First-principles data

| crystal | symmetry | system | functional | remark | result | measured |
|---|---|---|---|---|---|---|
| Pb$_2$SnSe$_3$ | I4/mmm | at 1 GPa | DFT (PBE) | - | volume 29 A^3/atom | - |
| YLu$_2$ScO$_6$ | R3 | +1% biaxial strain in the (11-20) plane | r2SCAN meta-GGA | - | volume 14 A^3/atom | - |
| TiPb$_2$NbO$_6$ | Pmm2 | - | MS2 | - | DOS within ~0.2 eV of E$_F$ 0.266 states/eV per atom | - |
| WCrO$_4$ | P$\bar{4}$2$_1$m | +1.5% biaxial strain in the (110) plane | r2SCAN meta-GGA | - | calculated band gap 0.3 eV | - |
| tetragonal rutile SnO$_2$ | - | - | CHGNet 0.3.0 (machine-learned potential) | - | G$_H$ 55.14 GPa; VRH-averaged elastic modulus E 147.1 GPa; c$_{11}$ 171.5 GPa; c$_{12}$ 132.4 GPa; c$_{13}$ 112.4 GPa; c$_{33}$ 296.1 GPa | shear modulus 101.67 GPa (rutile, 298 K, Hill average from single-crystal constants, ultrasonic pulse), Young's modulus 263 GPa (298 K), C11 261.7 GPa (single crystal), C12 177.2 GPa (cassiterite (rutile structure), 298 K), C13 156 GPa (single crystal, ultrasonic pulse superposition), C33 449 GPa (single crystal, ultrasonic pulse superposition) |
| ordered In$_{0.25}$Ga$_{0.25}$Al$_{0.5}$Sb$_{0.25}$As$_{0.75}$ | Pm | at 2 GPa | DFT (PBEsol) | - | lattice parameter a 7.159 Å; b lattice parameter 4.114 Å; lattice constant c 7.158 Å; theoretical density 4.884 g/cm3; mean distance to the closest neighbouring atom 2.499 Å; shortest bond length from Al to its first coordination sphere 2.466 Å | - |
| BaSrZr2O6 | P4/mmm | - | PBE0@PBE | - | calculated minimum direct band gap 6.102 eV | - |
| ordered MoSe$_{0.5}$Te$_{1.5}$ | P3m1 | - | r²SCAN+rVV10 | - | volume 24 A^3/atom | - |
| Pb2ZrTiO6 | Pmm2 | - | DFT (PBE) | doubtful | CBM effective mass 1.14 mₑ | - |
| ordered Cd$_{0.5}$Hg$_{0.5}$Ni$_2$O$_4$ | F$\bar{4}$3m | - | DFT-LDA | - | volume 11 A^3/atom | - |
| Zn2SnO4 | Pbam | +1% biaxial strain in the (001) plane, other dimensions held | DFT (PBE) | doubtful | hole effective mass m$_h$* harmonically averaged over directions 5.308 mₑ | - |
| ScBi$_2$FeO$_6$ | R3 | - | DFT (PBE) | - | volume 14 A^3/atom | - |